Simulation summary

formula	space group	case	theory	remark	result	measured
Ag₂AlSc₄Zn	R3̄m	neutral Al-on-Sc antisite defect (8-fold site), 32-atom cell, chemical potentials of the pure elements	HSE	doubtful: it includes the strain energy of another functional's geometry	defect formation enthalpy ΔHf 0.58 eV	-
Ir₂TaTi	P4/mmm	(1 1 0) face, 4.1-Å-thick slab	HISS	-	calculated band gap Eg 0.00 eV	-
HfTi3Ta4Si4	Amm2	-	r²SCAN	-	mass density 9.498 g/cc; mean nearest-neighbour (NN) spacing 2.641 Å; cell parameter a 5.341 Å; cell parameter along the b axis 5.340 Å; c 14.20 Å; average nearest-neighbor distance around Ti (CN = 5) 2.703 Å	-
LuO₅ScZr	Cmc2₁	neutral Lu vacancy, 32-atom supercell	BEEF-vdW	-	total magnetization of the cell 3 μB; maximum atom-resolved spin moment 0.596 μB	-
CoPtZr₄	I422	(1 0 0) face, 6.5-Å-thick slab	r2SCAN+rVV10	-	mean density of states in a window of roughly ±0.2 eV centred on EF 1.153 states/eV per atom	-
Ag₆Cu	I4/mmm	neutral Ag vacancy (site 2 of 3), 35-atom supercell, Cu-rich conditions	r2SCAN+D3(BJ)	-	defect formation enthalpy ΔHf 1.07 eV	-
Ca₃Ga₃Si	P1̄	-	HLE17	-	mean density of states in a window of roughly ±0.4 eV centred on EF 0.516 states/eV per atom	-
Br₃FrMn	P6₃/mmc	-	MS1	not the ground state	maximum atom-resolved spin moment 4.499 μB	-
Co₃H₂K₂O₁₀V₂	C2/m	F substituting for O (site 4 of 4), 1/20 substitution	GGA-PBEsol	-	cell parameter a 14.98 Å; cell parameter along the b axis 5.838 Å; c 5.188 Å; average distance from the dopant site to its nearest neighbor 1.841 Å; atomic volume change ΔΩ/Ω0 1.211 %	-
Mn₃Nb₂Pt	R3̄m	Zn substituting for Pt, 1/4 substitution	r²SCAN	-	cell parameter a 4.741 Å; c 12.66 Å; ⟨dNN⟩ (dopant site, 12-fold coordination) 2.638 Å; atomic volume change ΔΩ/Ω0 -0.899 %	-
Hf2ZrC3	C2/m	neutral Zr vacancy, 24-atom cell, from the pure elements	r2SCAN+SOC	doubtful: it includes the strain energy of another functional's geometry	defect formation enthalpy ΔHf 9.80 eV	-
ordered Mg₀.₅Zn₀.₅Sc	P4mm	-	r²SCAN	-	cell parameter a 3.160 Å; c 8.442 Å	-
HfN₂Sn₂Zr₃	P3m1	Ti substituting for Zr (site 1 of 3), 1/12 substitution	MS0	doubtful: it includes the strain energy of another functional's geometry	substitution energy 0.29 eV	-
Hf₂ReS₃Se₂Te	Cm	-	vdW-DF2	-	mean density of states in a window of roughly ±0.4 eV centred on EF 0.249 states/eV per atom	-
TaB	Cmcm	-	vdW-DF-cx	-	mean density of states in a window of roughly ±0.4 eV centred on EF 0.210 states/eV per atom	-
Co₄Ti₅W	P4/mmm	(1 0 1) face, 11.8-Å-thick slab	HISS	-	mean density of states in a window of roughly ±0.2 eV centred on EF 0.524 states/eV per atom	-
AsGa	P4₂/mnm	(1 0 0) face, 13.8-Å-thick slab	CHGNet 0.3.0 (machine-learned potential)	-	E_surf 0.14 J m⁻²	AsGa (F-43m): surface energy = 0.76 J/m² ((110) face, fracture surface energy)
Ba2SrCaO4	P4/mmm	-	r²SCAN	doubtful: two programs disagree under PBEsol	formation energy per atom -2.84 eV atom⁻¹	-
AgAsCs₂	Cmcm	-	GGA-PBEsol	-	formation energy per atom -0.37 eV atom⁻¹	-
ordered In₀.₂₅Ga₀.₇₅Sb	Pm	Si substituting for Ga (site 2 of 3), 1/12 substitution	r2SCAN+SOC	doubtful: it includes the strain energy of another functional's geometry	substitution energy 1.42 eV	-
Sc2CoSi2	P4/mbm	neutral Sc vacancy, 30-atom cell, from the pure elements	r2SCAN+rVV10	-	defect formation enthalpy ΔHf 3.50 eV	-
SrCa2Te3	Immm	(010) surface, 6.4 Å film	HSE	-	ionization energy 5.27 eV	-
MnS₂	R3̄m	-	vdW-DF2	-	calculated band gap Eg 0.00 eV	MnS2 (Pa-3): band gap = 2.0 eV (approximate value quoted from Zhou et al.)
Ga₂In₂PdSr	Cmc2₁	-	r2SCAN+SOC	-	formation energy per atom -0.49 eV atom⁻¹	-